1. HgAl2Se2 in C2/m: PET-MAD-S 1.6 (machine-learned potential) compression modulus 18 GPa
2. Ba₃InSb₂O₉ in #164: MACE-MPA-0 (machine-learned potential) compression modulus 114 GPa
3. yttrium platinum germanide YPt₄Ge in #51: PBEsol compression modulus 186 GPa
4. AgIBr₂ in #12: PBEsol compression modulus 23 GPa
5. Mn₈Co intermetallic in #139: r2SCAN (remark: not the ground state; doubtful) compression modulus 308 GPa
6. rubidium silver gold selenide RbAgAu₂Se₂ in #12: vdW-DF (remark: doubtful: it relaxed to a cell whose proportions differ from the given one's by over 8%) compression modulus 18 GPa
7. indium aluminum gallium phosphide In₆AlGa₃P₁₀ in #5: GFN1-xTB (tight binding) compression modulus 71 GPa
8. MnRuCoSn intermetallic in #216: r2SCAN compression modulus 168 GPa
9. IrRhCo₂ intermetallic in #119: PET-OMat-S (machine-learned potential) compression modulus 139 GPa
10. Ta₅NbIn₂ intermetallic in #139: PBEsol compression modulus 167 GPa
11. Nb3CoC4 in Pm-3m: r2SCAN compression modulus 293 GPa
12. Hf₁₀NiPd intermetallic in #12: SevenNet-0 (machine-learned potential) (remark: doubtful: it relaxed to a cell whose proportions differ from the given one's by over 8%) compression modulus 111 GPa
13. Nb₂CrCo intermetallic in #123: PET-OMat-S (machine-learned potential) compression modulus 188 GPa
14. TiCuGeSi in #129: PBEsol compression modulus 140 GPa
15. Co₄PdPt₅Ni₂ intermetallic in #1: EAM (force field) compression modulus 218 GPa
16. Y2FeAl5Ga in I4mm: r2SCAN (remark: doubtful) compression modulus 86 GPa
17. AgCu₆ intermetallic in #148: PET-MAD-S 1.6 (machine-learned potential) compression modulus 126 GPa
18. beryllium zinc telluride BeZn₂Te₃ in #156: HSE06 compression modulus 51 GPa
19. AsS in #12: r²SCAN+D3(BJ) (remark: doubtful: it relaxed to a cell whose proportions differ from the given one's by over 8%) compression modulus 22 GPa; vs measured: AsS (P21/c): bulk modulus 10.5 GPa (single crystal, hydrostatic single-crystal X-ray diffraction to 5.4 GPa)
20. CaPt2AlSi in P4/nmm: PET-OMat-S (machine-learned potential) compression modulus 113 GPa
21. MnPdNiGa intermetallic in #119: PBEsol compression modulus 175 GPa
22. TaNi intermetallic in #129: r2SCAN compression modulus 227 GPa
23. Sc2IrCoGa4 in Amm2: PBEsol compression modulus 127 GPa
24. Ta₂PtAl₃ intermetallic in #194: PET-OMat-S (machine-learned potential) compression modulus 174 GPa